DFT results

compound  space group  method  result  experiment
Rh₁₂Ir₃Pt  P4/mmm, No. 123  DFT-r2SCAN  absorption of a small sphere in water (400 to 700 nm) 6.5 μm²/μm³; absorption of a small sphere in water (700 to 1350 nm) 1.5 μm²/μm³  -
TiNb₃Mo₄  Pmmm, No. 47  DFT-r2SCAN  bulk modulus 212 GPa  -
Ta5Ir4Pd  P4/mmm  DFT-r2SCAN  nearest neighbours (Ta–Ir) 2.77 Å; nearest neighbours (Pd–Pd) 2.85 Å  -
Pd₆PtAg  P4/mmm, No. 123  DFT-r2SCAN  absorption of a small sphere in water (400 to 700 nm) 16 μm²/μm³; absorption of a small sphere in water (700 to 1350 nm) 3.0 μm²/μm³  -
C22H26O6S  Amm2  r²SCAN+rVV10  density 1.31 g/cm³  -
Sr₃Co₂WO₉  C2/m, No. 12  r²SCAN+U  net magnetic moment 0.3 μB per atom  -
Nd₃BiO₄Cl₄  Pmm2, No. 25  r²SCAN shifted to the HSE06 gap  refractive index at 589 nm (along a) 2.13; refractive index at 589 nm (along b) 2.13; refractive index at 589 nm (along c) 2.07  -
K2BO2(OH)  Pnma  r²SCAN + SOC  valence spin splitting 0.00 meV; valence spin splitting coefficient α 0.00 eV Å; conduction spin splitting 0.00 meV; conduction spin splitting coefficient α 0.00 eV Å  -
RbTlS₄  P1, No. 1  r²SCAN+rVV10 shifted to the HSE06 gap  refractive index at 589 nm (at 42° from b) 2.40; refractive index at 589 nm (at 40° from a) 2.57; refractive index at 589 nm (at 51° from c) 2.82  -
Zr2Pd2AgAuIn2  P-4m2  DFT-r2SCAN  mean Bader charge (Zr) 1.66 e; mean Bader charge (Pd) -1.03 e; mean Bader charge (Ag) -0.67 e; mean Bader charge (Au) -1.18 e; mean Bader charge (In) 0.29 e  -
RaBrF  P4/nmm, No. 129  DFT-r2SCAN  r2SCAN gap without the coupling 5.63 eV  -
La4Ge2Bi  I-42d  DFT-r2SCAN  net spin moment (with spin-orbit coupling) 0.65 μB per formula unit  -
CaZn₅  Cmcm, No. 63  DFT-r2SCAN  reflectance (450 nm) 63 %; reflectance (550 nm) 63 %; reflectance (633 nm) 60 %; reflectance (650 nm) 58 %  -
HfAu₆Zn  C2/m, No. 12  DFT-HSE06  theoretical band gap 0.0 eV  -
Cs2HgGeTe4  I-42m  r²SCAN+rVV10  electrons per atom (filled shells, Ge 4p) 2.4; electrons per atom (filled shells, Te 5s) 1.8; band centre from the valence band top (filled shells, Te 5s) -10.32 eV; electrons per atom (filled shells, Te 5p) 4.7; band centre from the valence band top (filled shells, Te 5p) -1.55 eV  -
Mg₂Pt₂In  C2/c, No. 15  DFT-r2SCAN  electrons per atom (filled shells, Pt 5d) 9.3; band centre from the Fermi level (filled shells, Pt 5d) -3.39 eV; electrons per atom (filled shells, In 5s) 1.4; band centre from the Fermi level (filled shells, In 5s) -6.12 eV; electrons per atom (filled shells, In 5p) 2.7; band centre from the Fermi level (filled shells, In 5p) -3.51 eV  -
Li₂FeW₂O₈  P-1, No. 2  r²SCAN+U  hole mass (at 11° from [01−1]) 26 m_e  -
C₁₃H₁₂F₃IN₂  P-1, No. 2  r²SCAN+rVV10  formation energy -0.2 eV per atom  -
ordered Sb₂Se₁.₅S₁.₅  Pmc2₁, No. 26  DFT-HSE06  theoretical band gap 1.5 eV  Sb2Se1.5S1.5 (alloy, Pnma): band gap 1.33 eV (nanostructure, optical absorption)
In₂GaNpBr₆  R3, No. 146  r²SCAN+rVV10 shifted to the HSE06 gap  refractive index at 589 nm (across c) 2.11; refractive index at 589 nm (along c) 2.07  -
C₇H₃Cl₂N  C2/m, No. 12  r²SCAN+rVV10  volume 13 Å³ per atom  -
La2Rh4SnP3  P-4m2  DFT-r2SCAN  mean interband ε2 from 800 to 2500 nm 28  -
Ba₅SrAu₅  C2/m, No. 12  DFT-r2SCAN  volume 39 Å³ per atom  -
Zr₆ZnAs₂  P-62m, No. 189  DFT-r2SCAN  plasma frequency 2.75 eV; rms Fermi velocity 3.32 ×10⁵ m/s; resistivity times mean free path 22.3 ×10⁻¹⁶ Ω m²; lowest plasma frequency 1.91 eV; highest plasma frequency 3.94 eV; resistivity times mean free path along best axis 11.1 ×10⁻¹⁶ Ω m²  -